First-principles data

(100) CuBi2O4 surface (space group I4/mmm), 9.8 Å film | r2SCAN+SOC | work function: 4.76 eV; vs experiment: CuBi2O4 (P4/ncc): work function 5.79 eV (film, UPS secondary-electron cutoff)
AgCu (space group P21/m), (001) surface, 12.0 Å film | GGA-PBEsol | surface energy: 1.32 J/m²
InGaAl5P7 (space group R3m), neutral Al vacancy (site 2 of 5), 42-atom cell | r²SCAN | mean outward shift of the defect site's first shell of neighbours: -0.630 Å | largest shift of a host atom: 2.289 Å
(100) MnCuCs2Cl6 surface (space group I4/mmm), 10.8 Å film | GGA-PBEsol | ionization energy: 5.59 eV
(110) SnMgSr2 surface (space group Fm-3m), 11.3 Å film | GGA-PBEsol | work function: 2.95 eV
PtBaSi3 (space group I4mm) | r2SCAN+SOC | density of states within about 0.2 eV of the Fermi level: 0.321 states/eV per atom
Hf5Si3 (space group P-31m) | HSE | density of states within about 0.4 eV of the Fermi level: 0.353 states/eV per atom
Sc7Co2Se2 (space group Imm2), (010) surface, 13.8 Å film | r²SCAN | density of states within about 0.2 eV of the Fermi level: 0.881 states/eV per atom
(11-20) MoVN2 surface (space group P-6m2), 4.2 Å film | EV93 | work function: 3.42 eV
(010) TcP3 surface (space group Pnma), 7.7 Å film | rVV10 | work function: 4.83 eV
Zr2TiSe6 (space group P-3m1) | r2SCAN+D3(BJ) | lattice constant a: 3.713 Å | lattice constant c: 18.32 Å
scheelite-type ZrSiO4, gold atom occupying a zirconium lattice site (Au_Zr), 1 in 8 | r2SCAN+D3(BJ) | net spin moment of the cell: 1 μB | largest spin moment on one atom: 0.408 μB
rock-salt ZrC (space group Fm-3m), cerium atom occupying a zirconium lattice site (Ce_Zr), 1 in 16 | HSE | substitution energy: 2.04 eV
MnFeCo2 (space group I-4m2), neutral Fe-on-Mn antisite, 32-atom cell | GGA-PBEsol (remark: doubtful) | density of states within about 0.4 eV of the Fermi level: 1.221 states/eV per atom | spin polarisation near the Fermi level: -18.02 % | net spin moment of the cell: 16.45 μB | largest spin moment on one atom: 2.285 μB
(10-10) Pb4S2SeTe surface (space group R-3m), 5.0 Å film | SOGGA (remark: doubtful: it includes the strain energy of another functional's geometry) | surface energy: 0.36 J/m²
Ag4SrGe2 (space group P2/m), neutral silver self-interstitial (Ag_i), 28-atom cell, from the pure elements | r²SCAN | formation energy: 1.61 eV